DFT results

crystal	symmetry	case	method	remark	result	experiment
ScAl3N4	Pm-3m	+3% uniaxial strain along [110]	PET-MAD-S 1.6 (machine-learned potential)	-	minimum optical phonon frequency ω_min at the Γ point (imaginary modes negative) 230.3 cm^-1	-
TiSiC2	P3m1	-	LDA	-	computed electronic band gap 0.88 eV	-
Sc2In2AlN5	R3m	+1.6% biaxial strain in the (0001) plane, other dimensions held	PET-OMat-S+D3(BJ) (machine-learned potential)	-	E_strain 8.779 meV per atom; mean in-plane normal stress in the tension-positive convention 7.482 GPa	-
SiGe	P3m1	-	HSE06@PBE	-	computed E_g^dir 1.172 eV	-
Zr3CN2	C2/m	[100] axis strained uniaxially by +3%	PBE	-	mean density of states in a window of roughly ±0.4 eV centred on E_F 0.301 states/eV per atom; E_strain 12.59 meV per atom; uniaxial stress (+ tensile, − compressive) 10.78 GPa	-
Zn2PBr	P-6m2	-	revTPSS	-	volume 21.4 Å³/atom	-
Nb4CrN5	I4/mmm	-	PET-OMat-S (machine-learned potential)	not the ground state	C44 72.73 GPa; Poisson's ratio (Hill) 0.313; longitudinal wave velocity of the polycrystalline aggregate 7.532 km s⁻¹; transverse sound velocity v_t of the polycrystalline aggregate 3.928 km s⁻¹; θ_D from elastic constants 593.9 K	-
RuPtCu2Al8	C222	-	PBE	-	formation energy per atom -0.38 eV atom⁻¹	-
SnGeN2	Ima2	(001) in-plane biaxial strain of +1%	SevenNet-l3i5 (machine-learned potential)	-	volume 14.8 Å³/atom	-
rock salt HfC	-	[001] axis strained uniaxially by -2%	PBEsol	-	minimum optical phonon frequency ω_min at the Γ point (imaginary modes negative) 440.2 cm^-1	-
CaCoO2	P4/mmm	-	MACE-MPA-0 (machine-learned potential)	-	volume 12.3 Å³/atom	-
wurtzite SiC	-	+3.38% [0001]/[1-100] shear strain	HSE06@PBE	-	computed electronic band gap 3.13 eV	unstrained SiC (2H, P63mc): band gap = 3.2 eV
Al2O3	P-4m2	-	SevenNet-l3i5 (machine-learned potential)	-	volume 10.4 Å³/atom	Al2O3 (R-3c): volume = 8.47 Å³/atom (diffraction)
GeBiSbTe4	R-3m	[1-100] axis strained uniaxially by +2%	r²SCAN+rVV10	-	average electron effective mass 0.14 m₀	-
sphalerite ZnTe	-	(001) in-plane biaxial strain of -0.5%	r²SCAN+D3(BJ)	-	E_strain 0.426 meV per atom; mean in-plane normal stress in the tension-positive convention -0.355 GPa	-
pyrochlore Y2Zr2O7	-	-	PBEsol	-	volume 12.9 Å³/atom	-
InAg7O4	C2/m	-	PBE	-	bulk modulus B_0 55 GPa	-
In3BN4	Pm	-	PBE	-	volume 13.3 Å³/atom	-
zinc-blende AlAs	F-43m	-0.75% biaxial strain in the (001) plane	PET-OMat-S+D3(BJ) (machine-learned potential)	-	E_strain 0.931 meV per atom; mean in-plane normal stress in the tension-positive convention -0.852 GPa	-
MoTe2	-	sheet, +6% uniaxial strain along the shortest lattice vector	r2SCAN	doubtful	work function φ 4.98 eV	-
HfSiO4	F-43m	-	r2SCAN	-	computed electronic band gap 5.37 eV	HfSiO4 (amorphous): band gap = 6.0 eV
ZrCo6Ge3Si3	P-6m2	at 3 GPa	r2SCAN	-	ΔV/V -1.451 %	-
AlB2P3	Cmcm	at 2 GPa	rev-vdW-DF2	-	volume 16.8 Å³/atom	-
Y3AlN4	P3m1	-	PET-OMat-S (machine-learned potential)	-	formation energy per atom -1.42 eV atom⁻¹	-